Calculated properties

- InRu2Sc3 in P4/mmm: DFT (r2SCAN) modulus of rigidity 54.5 GPa, Young's modulus E 141 GPa, lateral contraction ratio ν 0.29, mass density 6.84 g/cc, incompressibility K 111 GPa, universal elastic anisotropy (AU) 0.34
- GaIrSc4Zn2 in R-3m: DFT (r2SCAN) modulus of rigidity 54.8 GPa, Young's modulus E 140 GPa, lateral contraction ratio ν 0.27, mass density 6.64 g/cc, incompressibility K 103 GPa, universal elastic anisotropy (AU) 1.1
- Rh2ZnSn in Fm-3m: DFT (r2SCAN) modulus of rigidity 29.5 GPa, Young's modulus E 84.1 GPa, lateral contraction ratio ν 0.43, mass density 10.8 g/cc, incompressibility K 192 GPa, universal elastic anisotropy (AU) 48
- Ag2O12Te3Ti in C2/m: DFT (r2SCAN) modulus of rigidity 82.6 GPa, Young's modulus E 205 GPa, lateral contraction ratio ν 0.24, mass density 5.35 g/cc, incompressibility K 132 GPa, universal elastic anisotropy (AU) 0.21
- fluorite O2U: r²SCAN+U modulus of rigidity 86.7 GPa, Young's modulus E 228 GPa, lateral contraction ratio ν 0.31, mass density 10.9 g/cc, incompressibility K 204 GPa, universal elastic anisotropy (AU) 0.60; vs expt.: shear modulus 83.1 GPa, Young's modulus 186 GPa (298 K), Poisson's ratio 0.3, density 10950 kg/m³, or 10.95 g/cm³ (300 K), bulk modulus 207 GPa (energy-dispersive high-pressure XRD)
- Fe2Ge4Zr3 in C2/m: DFT (r2SCAN) modulus of rigidity 66.9 GPa, Young's modulus E 171 GPa, lateral contraction ratio ν 0.28, mass density 7.42 g/cc, incompressibility K 129 GPa, universal elastic anisotropy (AU) 0.84
- FeZr4 in I4/m: DFT (r2SCAN) modulus of rigidity 31.6 GPa, Young's modulus E 85.5 GPa, lateral contraction ratio ν 0.35, mass density 6.81 g/cc, incompressibility K 95.4 GPa, universal elastic anisotropy (AU) 0.86
- Ge2In3IrLa3 in P-62m: DFT (r2SCAN) modulus of rigidity 49.3 GPa, Young's modulus E 122 GPa, lateral contraction ratio ν 0.24, mass density 8.24 g/cc, incompressibility K 78.5 GPa, universal elastic anisotropy (AU) 0.25